Computed values

TiZr3Se8 (P-3m1) by OFR2 (remark: doubtful: it includes the strain energy of another functional's geometry) => energy relative to the composition-weighted average of TiSe2 and ZrSe2 in their P-3m1 forms 13.93 meV per atom
CeH2P2O6, Ta-for-Ce substitution in a sheet, 1 in 4 by GGA-PBEsol => ΔE_sub 0.93 eV
Ba2WO5 (Pnma), Sb substituting for W, 1 in 4 by DD-r2SCANH => calculated maximum gap around the Fermi energy 3.501 eV, calculated energy separation between the highest filled and lowest empty states 0.898 eV, total spin magnetic moment of the cell 1 Bohr magnetons, maximum atom-resolved spin moment 0.454 Bohr magnetons [lab value: undoped Ba2WO5 (Pnma): band gap 3.9 eV (powder, UV-vis diffuse reflectance)]
Cu5Pt7 (Pmm2), neutral Cu vacancy (next to 6 Cu and 6 Pt), 36-atom cell by r²SCAN => mean radial displacement of the defect's first coordination shell (positive outward) -0.019 angstrom, max. displacement of host atoms 0.029 angstrom
(010) Zn6Cu2Mn surface (C2/m), 7.6 Å film by HSE (remark: not the ground state; doubtful: it includes the strain energy of another functional's geometry) => surface formation energy 1.11 J m⁻²
Cu2ScYO4 (P-3m1) by optPBE-vdW (remark: doubtful) => hole eff. mass (directional harmonic avg.) 6.545 mₑ
InRh2Si (P4/mmm), neutral Rh vacancy, 32-atom cell, from the pure elements by GGA-PBEsol => E_f 1.69 eV
(100) Fe2CaSiP surface (I4mm), 3.9 Å film by HSE (remark: doubtful) => VBM depth below vacuum 4.08 eV
(10-10) Ni3Pt surface (R-3m), 6.8 Å film by HSE => calculated bandgap 0.00 eV
AuLiC2 (P-6m2), Cd-for-Au substitution, 1 in 12 by r²SCAN => ΔE_sub 0.53 eV
SnNb4C2P (P-6m2), In-for-Sn substitution, 1 in 4 by PET-MAD-S 1.6 (machine-learned potential) => ΔE_sub -0.28 eV
In3Ag2Au3 (P6_3/mcm), Ni-for-Ag substitution, 1 in 8 by r²SCAN => length of lattice vector a 8.061 angstrom, c 5.749 angstrom, average distance from the impurity site to the 14 nearest atoms 3.018 angstrom, relative change in volume per atom -1.571 %
(001) AgPt4 surface (C2/m), 17.9 Å film by r²SCAN => DOS within ~0.2 eV of EF 1.368 states/eV per atom
SrGeN2 (P2_1/c), neutral N vacancy (3-fold site), 32-atom cell, from the pure elements by GGA-PBEsol => E_f 2.19 eV
HfNb5C4 (C2/m), (100) surface, 6.6 Å film by r2SCAN+SOC => calculated bandgap 0.00 eV
(110) CaLi2Br4 surface (C2/m), 16.2 Å film by HSE => calculated bandgap 5.64 eV
Ti2FeSi2 (C2/m) by r2SCAN+SOC (remark: doubtful: the average over energy may be far from the value at the Fermi level itself, and can even change the other way) => DOS within ~0.4 eV of EF 0.593 states/eV per atom
gamma-titanium aluminide, As-for-Al substitution, 12.5% As by GGA-PBEsol => DOS within ~0.4 eV of EF 0.771 states/eV per atom
Hg3ZnSe4 (I-42m), (100) surface, 6.0 Å film by r²SCAN => surface formation energy 0.46 J m⁻²
TiLi2KCsSe4 (P2) by r2SCANh => energy at which optical absorption first reaches 10 per micrometre 3.460 eV, optical reflectivity at a wavelength of 589 nm 14.07 %, real part of the complex refractive index at 589 nm 2.200, 589 nm extinction coefficient 0.000, real part of the complex refractive index at 193 nm 1.845, 193 nm extinction coefficient 1.176
(100) Co3Mo surface (Pmmn), 4.0 Å film by PBEsol+DMFT => largest local d moment surviving at long times in the paramagnet 0.505 Bohr magnetons, largest instantaneous d-shell magnetic moment 1.838 Bohr magnetons, mass enhancement m*/m 1.810
(010) Al5Zn2Sr surface (Immm), 18.3 Å film by GGA-PBEsol => DOS within ~0.2 eV of EF 0.356 states/eV per atom
Pb4O2SBr2 (C2/m), sheet, 2 layers by r2SCAN+rVV10 => cleavage energy 0.48 J m⁻²
SnAl2PbO6 (Amm2) by GGA-PBEsol => B0 140 GPa
Sn3Si2 (Cm) by MVS => DOS within ~0.4 eV of EF 0.046 states/eV per atom
Au4La3Sr (P4/mmm), neutral Sr antisite on the La site (site 3 of 3), 32-atom cell by MS0 => DOS within ~0.4 eV of EF 0.695 states/eV per atom
(11-20) Ga2AgAu2Sc surface (P-3m1), 4.4 Å film by GGA-PBEsol => surface formation energy 1.10 J m⁻²
In4PdLa (Cmcm) by PET-OMat-S (machine-learned potential) => B0 63 GPa
Pd2SbTe3 (P-3) by MS-B86bl => DOS within ~0.4 eV of EF 0.461 states/eV per atom
Al2GaN2P (P3m1), Mg-for-Al substitution (site 3 of 4), 1 in 16 by r²SCAN => length of lattice vector a 3.345 angstrom, c 16.84 angstrom, average distance from the impurity site to the 3 nearest atoms 2.111 angstrom, relative change in volume per atom 0.607 %
Ni2ZrSc (Fm-3m) by r²SCAN => length of lattice vector a 6.346 angstrom
Ir2Ba (P4_332), neutral interstitial O, 24-atom cell by AM05 => DOS within ~0.4 eV of EF 0.594 states/eV per atom